Calculated properties

Compound	Symmetry	Case	Theory	Remark	Result	lab value
RhTa7Nb7ReO40	Cm	(001) surface	r2SCAN	may be polar	surface energy 0.88 J/m2	-
Ba2Al2S5	C2/c	-	HSE06	-	volume 26.3 Å³/atom	-
cubic Ti3WC3N	Pm-3m	-	r2SCAN	-	shear modulus 224 GPa; Young's modulus 542 GPa	-
Mg24Pt16Zn9	R3m	-	r2SCAN	-	formation energy -0.69 eV/atom	-
tetragonal Li2ZnSnTe4	I-4	-	HSE06	-	calculated least direct gap 2.01 eV	-
tetragonal BaRh2Sb2	I4/mmm	-	r2SCAN+rVV10	-	formation energy -0.77 eV/atom	-
LuAg4Sc3S8	R3m	(02-21) surface	r2SCAN	-	surface energy 0.56 J/m2	-
Li2PdSn	F-43m	-	r2SCAN+rVV10	-	shear modulus 32 GPa; Young's modulus 84 GPa	-
Cu(N2)(AsF6)	P21/c	-	r2SCAN+rVV10	-	volume 13.1 Å³/atom	-
hexagonal LiRe3N6	P63/mcm	-	r2SCAN	-	volume 11.1 Å³/atom	-
ZrCl4	P2/c	-	r2SCAN+rVV10	-	volume 27.2 Å³/atom	volume 27.82 Å³/atom (diffraction)
Ba3Fe2O7	I4/mmm	-	r2SCAN+U	the magnetic order is undecided	net magnetic moment 0.67 μB/atom	-
orthorhombic Ta10Ni2Rh3(211) surface	Pnnm	nonmagnetic calculation	r2SCAN	-	surface energy 2.85 J/m2	-
orthorhombic K2In(HF2)S2(010) surface	C2221	-	r2SCAN+rVV10	-	surface energy 0.53 J/m2	-
CrVO4-type InPO4	-	-	r2SCAN+rVV10	-	density 4.85 g/cm³; energy above competing phases -70 meV/atom; cohesive energy 5.21 eV/atom	density 4.828 g/cm³ (orthorhombic)
monoclinic Sr7BeMn16F48	Cm	-	HSE06	-	volume 15.4 Å³/atom	-
hexagonal CuBe3(10-10) surface	P63/mmc	-	r2SCAN	-	work function 4.69 eV	-
hexagonal SrIn2P2	P63/mmc	-	r2SCAN+rVV10	without LO-TO splitting	highest zone-center phonon frequency 288 cm-1	-
rhombohedral Nd3SbSe3	R3c	-	r2SCAN	4f moments left out	net magnetic moment 0.00 μB/atom	-
tetragonal NbCuAg	P4/nmm	-	r2SCAN	-	density 9.37 g/cm³; energy above competing phases 68 meV/atom; cohesive energy 4.33 eV/atom; states at Fermi level 0.48 per eV per atom	-
tetragonal TlInCl2(211) surface	P4mm	-	r2SCAN+rVV10	perhaps lowered by a distortion	surface energy 0.27 J/m2	-
tetragonal Sc7Ga(AsO4)8	I-42m	-	r2SCAN	-	density 4.54 g/cm³; energy above competing phases 27 meV/atom; cohesive energy 5.36 eV/atom	-
rhombohedral TlSbS2	R-3	-	r2SCAN	-	calculated least direct gap 1.49 eV; calculated band gap with spin-orbit coupling 1.35 eV	TlSbS2 (P-1): smallest direct gap 1.69 eV (300 K, reflectivity), band gap 1.56 eV (300 K, indirect, reflectivity)
cubic Sc12Ti12Ta8C31	Pm-3m	-	r2SCAN	-	formation energy -0.83 eV/atom	-